Compound  Symmetry  Functional  Result  experiment
cadmium zinc oxide (Cd3ZnO4)  Pmn21  hybrid DFT (HSE06)  theoretical minimum direct band gap 1.31 eV; theoretical band gap in the presence of spin-orbit coupling 1.30 eV; crystal density 6.42 g/cm³; E_compound − E_competing phases 18 meV atom⁻¹  Cd3ZnO4 (alloy, Fm-3m): optical gap = 2.8 eV
KLiSn2O2F6  Pnma  hybrid DFT (HSE06)  theoretical minimum direct band gap 4.86 eV; crystal density 3.98 g/cm³  -
thallium protactinium oxide (TlPa7O19)  P-6c2  hybrid DFT (HSE06)  theoretical minimum direct band gap 3.04 eV  -
Mg2CdTeSe2  Cmc21  hybrid DFT (HSE06)  theoretical minimum direct band gap 2.82 eV  -
MgCdBe2Te4  Pc  hybrid DFT (HSE06)  theoretical minimum direct band gap 2.82 eV  -
calcium magnesium sulfide (CaMgS2)  R-3m  hybrid DFT (HSE06)  theoretical minimum direct band gap 4.77 eV  -
Sr3PBr3  I4132  hybrid DFT (HSE06)  theoretical minimum direct band gap 2.75 eV  -
bismuth tungsten oxide (Bi2W2O9)  Pbcn  hybrid DFT (HSE06)  theoretical minimum direct band gap 3.80 eV; crystal density 8.62 g/cm³; E_compound − E_competing phases -1 meV atom⁻¹  -
NaNbO3  R3c  hybrid DFT (HSE06)  theoretical minimum direct band gap 4.30 eV; theoretical band gap in the presence of spin-orbit coupling 4.27 eV  NaNbO3 (Pbcm): smallest direct gap = 4.45 eV (295 K, spectroscopic ellipsometry), band gap = 3.78 eV (295 K, spectroscopic ellipsometry)
lanthanum aluminum carbide (LaAl3C3)  R3m  hybrid DFT (HSE06)  theoretical minimum direct band gap 1.41 eV; theoretical band gap in the presence of spin-orbit coupling 1.03 eV  -
strontium copper hydride (Sr2CuH5)  Ama2  r2SCAN+rVV10  theoretical minimum direct band gap 2.83 eV  -
thorium hafnium oxide (ThHfO4)  I41/a  hybrid DFT (HSE06)  theoretical minimum direct band gap 6.65 eV; theoretical band gap in the presence of spin-orbit coupling 6.49 eV  -
copper aluminum oxide (Cu7Al2O10)  P-1  r2SCAN+U+rVV10  theoretical minimum direct band gap 1.36 eV  -
calcium tin nitride (CaSnN2)  Pna21  hybrid DFT (HSE06)  theoretical minimum direct band gap 2.53 eV; theoretical band gap in the presence of spin-orbit coupling 2.53 eV; crystal density 4.72 g/cm³; E_compound − E_competing phases -24 meV atom⁻¹  CaSnN2 (R-3m): band gap = 2.3 eV (UV-vis diffuse reflectance)
K3LuF6  Ia-3  hybrid DFT (HSE06)  theoretical minimum direct band gap 7.96 eV  -
indium aluminum chloride (InAlCl4)  I41/a  hybrid DFT (HSE06)  theoretical minimum direct band gap 4.98 eV; theoretical band gap in the presence of spin-orbit coupling 4.87 eV  -